DFT results

alpha-NaFeO2-type SrHfN2 [R-3m], (11-20) surface, 4.9 Å film
functional: DFT-LDA
ionization energy: 2.92 eV

MgTe [Fm-3m], (001) surface, 14.9 Å film
functional: DFT-LDA
ionization energy: 5.12 eV

SnSi2Ge3 (11-20) [P3m1, no. 156], H-capped slab of thickness 8.1 Å
functional: GGA-PBE
ionization energy: 4.54 eV

Sc2S3 (0 1 0) [C2/m, no. 12], thickness t = 21.9 Å
functional: r2SCAN+rVV10
ionization energy: 5.68 eV

AlScN2 (11-20) [R-3m, no. 166], thickness t = 9.2 Å
functional: GGA-PBE
ionization energy: 3.78 eV

TiZrPb2O6 (0 1 0) [Amm2, no. 38], thickness t = 8.0 Å
functional: DFT-LDA
ionization energy: 5.73 eV

greenockite (CdS), (10-10) slab, thickness t = 14.6 Å
functional: HSE06@PBE
ionization energy: 6.61 eV
experimental value: CdS (P63mc): ionisation energy 7.26 eV (photoemission)

Sn2SiGeSe2S6, 2D slab
functional: PBEsol+D3(BJ)
ionization energy: 6.07 eV

alpha-V2O5 [Pmmn, no. 59], 2D slab, 2-layer
functional: PBE+D3(BJ)
ionization energy: 8.77 eV

Sc2MgGeO6 (0 1 0) [P2_1/c, no. 14], thickness t = 10.6 Å
functional: HSE
ionization energy: 7.42 eV

15R-ZnS (11-20), thickness t = 7.6 Å
functional: PBE+D3
ionization energy: 6.01 eV
experimental value: ZnS (phase not stated): ionisation energy 7.5 eV

PbSnGe6S3Se5, 2D slab
functional: HSE
remark: doubtful
ionization energy: 5.01 eV

CsCl-type RbBr [Pm-3m], (110) surface, 17.3 Å film
functional: DFT-LDA
ionization energy: 5.44 eV

BeZnO2 [I-42d], (110) surface, 9.1 Å film
functional: HSE06@PBE
ionization energy: 7.76 eV

SnGeS2Se2 [Cm, no. 8], 2D slab, 1 ML
functional: HSE06@PBE
ionization energy: 6.35 eV

w-BN (10-10), thickness t = 4.4 Å
functional: HSE06@PBE
ionization energy: 6.54 eV

InGaN2 [R3m], (11-20) surface, 10.2 Å film
functional: HSE06@PBE
ionization energy: 6.06 eV

Zr2Se3S3 [Pm, no. 6], 2D slab, 2-layer
functional: PBE0@PBE
remark: doubtful
ionization energy: 6.02 eV

NaSbTe2 [P3m1], (11-20) surface, 7.8 Å film
functional: HSE06@PBE
remark: doubtful: the cells may differ in a second way, such as a distortion that only some of them made, so their differences needn't come from the stated change
ionization energy: 5.42 eV

GeAsSe, 2D slab
functional: HSE06@PBE
ionization energy: 6.19 eV

Cd2SSe (1 1 0) [P4/mmm, no. 123], thickness t = 5.5 Å
functional: DFT-LDA
ionization energy: 5.51 eV

Bi2Sb2SeTe5 [Pm, no. 6], 2D slab, 2-layer
functional: r2SCAN+D4
remark: doubtful
ionization energy: 4.88 eV

BiInAsSb [R3m], (11-20) surface, 4.1 Å film
functional: r²SCAN
ionization energy: 4.39 eV

ScCl3, 2D slab
functional: GGA-PBEsol
ionization energy: 8.20 eV